Calculated properties

ordered CoSn0.25Si1.75 (P-43m) / PET-OMAD-S (machine-learned potential) / VRH shear modulus G 61.14 GPa / Young's modulus (Voigt–Reuss–Hill average) 162.7 GPa / largest normal-mode wavenumber at the simulation cell's Brillouin-zone center 380.7 cm-1 / mixing enthalpy with respect to Fm-3m CoSi2 and Fm-3m CoSn2 79.22 meV/atom / Poisson's ratio ν_H in the Hill approximation 0.331 / isotropic aggregate V_P 6.504 km s⁻¹
TiNb2Sn (P42/mmc) / MACE-MPA-0 (machine-learned potential) (remark: doubtful: the cell is unstable against strain in DFT) / VRH shear modulus G 66.29 GPa / Young's modulus (Voigt–Reuss–Hill average) 171.4 GPa / elastic stiffness constant C11 244.5 GPa / elastic stiffness constant C12 68.09 GPa / elastic stiffness constant C13 89.80 GPa / elastic stiffness constant C33 259.4 GPa
Ge3RhSr (I4mm) / PET-OMat-S (machine-learned potential) / VRH shear modulus G 27.43 GPa / Young's modulus (Voigt–Reuss–Hill average) 73.61 GPa / elastic stiffness constant C11 103.9 GPa / elastic stiffness constant C12 65.27 GPa / elastic stiffness constant C13 62.26 GPa / elastic stiffness constant C33 111.8 GPa
MoN3NbZr (P6322) / MACE-MPA-0 (machine-learned potential) / VRH shear modulus G 116.0 GPa / Young's modulus (Voigt–Reuss–Hill average) 311.1 GPa / elastic stiffness constant C11 448.5 GPa / elastic stiffness constant C12 236.7 GPa / elastic stiffness constant C13 250.8 GPa / elastic stiffness constant C33 594.7 GPa
Ir3LaTi2 (P4/mmm) / DFT-PBEsol / VRH shear modulus G 79.76 GPa / Young's modulus (Voigt–Reuss–Hill average) 208.4 GPa / elastic stiffness constant C11 265.9 GPa / elastic stiffness constant C12 113.6 GPa / elastic stiffness constant C13 133.6 GPa / elastic stiffness constant C33 338.2 GPa
CdHg3SSe2Te (Cm) / PET-MAD-S 1.6 (machine-learned potential) / VRH shear modulus G 12.61 GPa / Young's modulus (Voigt–Reuss–Hill average) 34.68 GPa / largest normal-mode wavenumber at the simulation cell's Brillouin-zone center 237.6 cm-1 / mixing enthalpy with respect to R3m CdHg3Se3Te and R3m CdHg3S3Te 2.033 meV/atom / Poisson's ratio ν_H in the Hill approximation 0.375 / isotropic aggregate V_P 2.972 km s⁻¹
AlCdNaSSe3Zn (P1) / DFT-PBEsol / VRH shear modulus G 15.28 GPa / Young's modulus (Voigt–Reuss–Hill average) 41.46 GPa / largest normal-mode wavenumber at the simulation cell's Brillouin-zone center 417.9 cm-1 / mixing enthalpy with respect to Cm NaCd2AlSe3S and Cm NaZn2AlSe3S -4.042 meV/atom / Poisson's ratio ν_H in the Hill approximation 0.356 / isotropic aggregate V_P 4.048 km s⁻¹
magnesium boron nitride (Mg3BN3) (P4/mmm) / rVV10 / VRH shear modulus G 54.95 GPa / Young's modulus (Voigt–Reuss–Hill average) 142.5 GPa / elastic stiffness constant C11 274.1 GPa / elastic stiffness constant C12 16.35 GPa / elastic stiffness constant C13 50.49 GPa
Ag2Ga2SSeTe2 (P1) / SevenNet-0 (machine-learned potential) / VRH shear modulus G 11.60 GPa / Young's modulus (Voigt–Reuss–Hill average) 31.89 GPa / Poisson's ratio ν_H in the Hill approximation 0.374 / isotropic aggregate V_P 3.264 km s⁻¹ / transverse sound velocity v_t of the polycrystalline aggregate 1.464 km s⁻¹ / Debye characteristic temperature from elastic data 162.6 K
N5Ta2TiV2 (P3m1) / PET-OMAD-S (machine-learned potential) / VRH shear modulus G 208.1 GPa / Young's modulus (Voigt–Reuss–Hill average) 506.1 GPa / elastic stiffness constant C11 561.7 GPa / elastic stiffness constant C12 143.1 GPa / elastic stiffness constant C13 138.4 GPa / elastic stiffness constant C33 723.2 GPa
Al3Ca4GaO10 (C2/m) / DFT-PBEsol / VRH shear modulus G 67.07 GPa / Young's modulus (Voigt–Reuss–Hill average) 172.9 GPa / largest normal-mode wavenumber at the simulation cell's Brillouin-zone center 795.7 cm-1 / mixing enthalpy with respect to Fmmm Ca2Al2O5 and Fmmm Ca2Ga2O5 9.251 meV/atom / Poisson's ratio ν_H in the Hill approximation 0.289 / isotropic aggregate V_P 7.773 km s⁻¹
B4NbTa2Zr (Pmm2) / PET-MAD-S 1.6 (machine-learned potential) / VRH shear modulus G 175.7 GPa / Young's modulus (Voigt–Reuss–Hill average) 417.4 GPa / Poisson's ratio ν_H in the Hill approximation 0.188 / isotropic aggregate V_P 6.641 km s⁻¹ / transverse sound velocity v_t of the polycrystalline aggregate 4.117 km s⁻¹ / Debye characteristic temperature from elastic data 593.6 K
GePt3Si (Cmcm) / PET-OMat-S (machine-learned potential) / VRH shear modulus G 53.48 GPa / Young's modulus (Voigt–Reuss–Hill average) 145.8 GPa / largest normal-mode wavenumber at the simulation cell's Brillouin-zone center 357.6 cm-1 / mixing enthalpy with respect to Cmcm Pt3Ge2 and Cmcm Pt3Si2 -13.52 meV/atom / Poisson's ratio ν_H in the Hill approximation 0.363 / isotropic aggregate V_P 4.167 km s⁻¹
Ag2Au5Cd (Immm) / MACE-MPA-0 (machine-learned potential) / VRH shear modulus G 22.57 GPa / Young's modulus (Voigt–Reuss–Hill average) 63.23 GPa / largest normal-mode wavenumber at the simulation cell's Brillouin-zone center 142.6 cm-1 / mixing enthalpy with respect to Cmmm Au3Ag and Cmmm Cd3Ag -55.23 meV/atom / Poisson's ratio ν_H in the Hill approximation 0.401 / isotropic aggregate V_P 3.023 km s⁻¹
GaInLi2S4 (I-4) / MACE-MPA-0 (machine-learned potential) / VRH shear modulus G 21.79 GPa / Young's modulus (Voigt–Reuss–Hill average) 55.56 GPa / elastic stiffness constant C11 59.45 GPa / elastic stiffness constant C12 27.22 GPa / elastic stiffness constant C13 34.94 GPa / elastic stiffness constant C33 58.23 GPa
InS2Sc (P63/mmc) / PBEsol+D3(BJ)-ATM / VRH shear modulus G 37.82 GPa / Young's modulus (Voigt–Reuss–Hill average) 93.34 GPa / elastic stiffness constant C11 102.7 GPa / elastic stiffness constant C12 30.88 GPa / elastic stiffness constant C13 33.13 GPa
ordered Sc0.5In0.5N (P4mm) / PET-OMat-S (machine-learned potential) / VRH shear modulus G 109.1 GPa / Young's modulus (Voigt–Reuss–Hill average) 271.5 GPa / elastic stiffness constant C11 350.1 GPa / elastic stiffness constant C12 64.36 GPa / elastic stiffness constant C13 124.4 GPa / elastic stiffness constant C33 268.2 GPa
YScCuAg (P4mm) / PET-MAD-S 1.6 (machine-learned potential) / VRH shear modulus G 32.14 GPa / Young's modulus (Voigt–Reuss–Hill average) 83.99 GPa / elastic stiffness constant C11 107.0 GPa / elastic stiffness constant C12 53.23 GPa / elastic stiffness constant C13 54.69 GPa / elastic stiffness constant C33 113.0 GPa
La2LiSi2Zn (P-6m2) / PET-OMAD-S (machine-learned potential) / VRH shear modulus G 37.14 GPa / Young's modulus (Voigt–Reuss–Hill average) 93.59 GPa / elastic stiffness constant C11 124.6 GPa / elastic stiffness constant C12 37.19 GPa / elastic stiffness constant C13 47.34 GPa / elastic stiffness constant C33 80.31 GPa
wulfenite (PbMoO4) (I41/a) / PET-OMAD-S (machine-learned potential) / VRH shear modulus G 24.60 GPa / Young's modulus (Voigt–Reuss–Hill average) 66.07 GPa / elastic stiffness constant C11 107.2 GPa / elastic stiffness constant C12 67.01 GPa / elastic stiffness constant C13 50.19 GPa / elastic stiffness constant C33 89.14 GPa [measured: shear modulus = 24 GPa, Young's modulus = 66 GPa, C11 = 108 GPa (experiment of Gabrielyan 1975), C12 = 68.3 GPa (single crystal), C13 = 52 GPa (single crystal), C33 = 93.2 GPa (single crystal)]
Al2RuW (I4/mmm) / MACE-MPA-0 (machine-learned potential) / VRH shear modulus G 41.05 GPa / Young's modulus (Voigt–Reuss–Hill average) 115.4 GPa / elastic stiffness constant C11 265.0 GPa / elastic stiffness constant C12 244.2 GPa / elastic stiffness constant C13 184.5 GPa / elastic stiffness constant C33 192.9 GPa
Al3CdN (Pm-3m) / MACE-MPA-0 (machine-learned potential) (remark: doubtful: the cell is unstable against strain in DFT) / VRH shear modulus G 62.32 GPa / Young's modulus (Voigt–Reuss–Hill average) 167.0 GPa / elastic stiffness constant C11 267.6 GPa / elastic stiffness constant C12 126.4 GPa / elastic stiffness constant C44 57.33 GPa / Poisson's ratio ν_H in the Hill approximation 0.340
Ba2Mg2OP2 (I4/mmm) / DFT-PBEsol / VRH shear modulus G 33.67 GPa / Young's modulus (Voigt–Reuss–Hill average) 81.30 GPa / elastic stiffness constant C11 108.3 GPa / elastic stiffness constant C12 43.44 GPa / elastic stiffness constant C13 17.82 GPa
ordered Na2Se0.5S0.5 (Pmmn), 2 + 2 superlattice / PET-MAD-S 1.6+D3(BJ) (machine-learned potential) / VRH shear modulus G 17.94 GPa / Young's modulus (Voigt–Reuss–Hill average) 44.33 GPa / Poisson's ratio ν_H in the Hill approximation 0.236 / isotropic aggregate V_P 4.676 km s⁻¹ / transverse sound velocity v_t of the polycrystalline aggregate 2.749 km s⁻¹ / Debye characteristic temperature from elastic data 316.0 K
BeZnGe2As4 (I-4) / PET-OMat-S (machine-learned potential) / VRH shear modulus G 42.31 GPa / Young's modulus (Voigt–Reuss–Hill average) 103.6 GPa / elastic stiffness constant C11 101.5 GPa / elastic stiffness constant C12 43.37 GPa / elastic stiffness constant C13 42.45 GPa / elastic stiffness constant C33 103.6 GPa
BeS4Zn3 (I-42m) / PET-OMAD-S (machine-learned potential) / VRH shear modulus G 39.83 GPa / Young's modulus (Voigt–Reuss–Hill average) 102.4 GPa / elastic stiffness constant C11 114.0 GPa / elastic stiffness constant C12 62.91 GPa / elastic stiffness constant C13 62.73 GPa / elastic stiffness constant C33 112.9 GPa
Li2SrPbP2 (P-3m1) / DFT-PBEsol / VRH shear modulus G 33.29 GPa / Young's modulus (Voigt–Reuss–Hill average) 81.71 GPa / elastic stiffness constant C11 104.7 GPa / elastic stiffness constant C12 20.36 GPa / elastic stiffness constant C13 37.65 GPa
Al3Ca2Ge4Sn (Cm) / PET-MAD-S 1.6 (machine-learned potential) / VRH shear modulus G 26.97 GPa / Young's modulus (Voigt–Reuss–Hill average) 69.35 GPa / largest normal-mode wavenumber at the simulation cell's Brillouin-zone center 316.5 cm-1 / Poisson's ratio ν_H in the Hill approximation 0.286 / isotropic aggregate V_P 4.647 km s⁻¹ / transverse sound velocity v_t of the polycrystalline aggregate 2.545 km s⁻¹
GeLa2Ru2Si (P4mm) / PET-OMAD-S (machine-learned potential) / VRH shear modulus G 32.14 GPa / Young's modulus (Voigt–Reuss–Hill average) 85.51 GPa / elastic stiffness constant C11 164.1 GPa / elastic stiffness constant C12 86.18 GPa / elastic stiffness constant C13 49.02 GPa / elastic stiffness constant C33 99.91 GPa
Hf2SnN MAX phase (P63/mmc) / MACE-MPA-0 (machine-learned potential) / VRH shear modulus G 69.50 GPa / Young's modulus (Voigt–Reuss–Hill average) 181.4 GPa / elastic stiffness constant C11 230.1 GPa / elastic stiffness constant C12 106.2 GPa / elastic stiffness constant C13 123.0 GPa / elastic stiffness constant C33 232.8 GPa
CAS2 (CaAl2Si2O8) (P-3) / PET-OMAD-S (machine-learned potential) / VRH shear modulus G 48.28 GPa / Young's modulus (Voigt–Reuss–Hill average) 124.5 GPa / elastic stiffness constant C11 184.4 GPa / elastic stiffness constant C12 82.89 GPa / elastic stiffness constant C13 45.17 GPa / elastic stiffness constant C33 177.8 GPa [measured: CaAl2Si2O8 (Ca-feldspar, P-1): Young's modulus = 99 GPa; CaAl2Si2O8 (anorthite, P-1): shear modulus = 40 GPa (298 K, average over crystal directions)]
GeBiSe3 (R-3) / rVV10 / VRH shear modulus G 15.40 GPa / Young's modulus (Voigt–Reuss–Hill average) 39.58 GPa / elastic stiffness constant C11 71.35 GPa / elastic stiffness constant C12 25.51 GPa / elastic stiffness constant C13 17.36 GPa / elastic stiffness constant C33 34.42 GPa